PET-OMat-S (machine-learned potential) predicts that hexagonal Y2La2Si3 (No. 187) (at 1.5 GPa) has a volume of 30.7 Å³ per atom.

rigid-ion Morse (force field) gives orthorhombic ZnMg3O4 (No. 65) (+1.2% biaxial strain in the (001) plane) a volume of 9.6 Å³ per atom.

PET-MAD-S 1.6 (machine-learned potential) gives orthorhombic SeTiO4 (No. 65) a volume of 10.9 Å³ per atom.

DFT (PBEsol) predicts that tetragonal Ni2YSi2 (No. 139) (at 4 GPa) has a volume of 14.2 Å³ per atom. Measurements on Ni2YSi2 (I4/mmm) at ambient pressure find a volume of 14.97 Å³/atom (diffraction).

r2SCAN meta-GGA gives rhombohedral Al3In2Sc2N7 (No. 160) (-3% biaxial strain in the (0001) plane) a volume of 9.9 Å³ per atom.

GFN1-xTB (tight binding) predicts that tetragonal GaInN2 (No. 115) (+3% uniaxial strain along [001]) has a volume of 15.0 Å³ per atom.

DFT (PBE) predicts that B2 ruthenium aluminide (No. 221) (at 6 GPa) has a volume of 13.2 Å³ per atom. Experiment gives RuAl (Pm-3m) at ambient pressure a volume of 13.39 Å³/atom (diffraction).

PET-OMat-S+D3(BJ) (machine-learned potential) predicts that trigonal antimony triiodide (No. 162) has a volume of 40.7 Å³ per atom. Experimentally, SbI3 (R-3) has a volume of 42.20 Å³/atom (diffraction).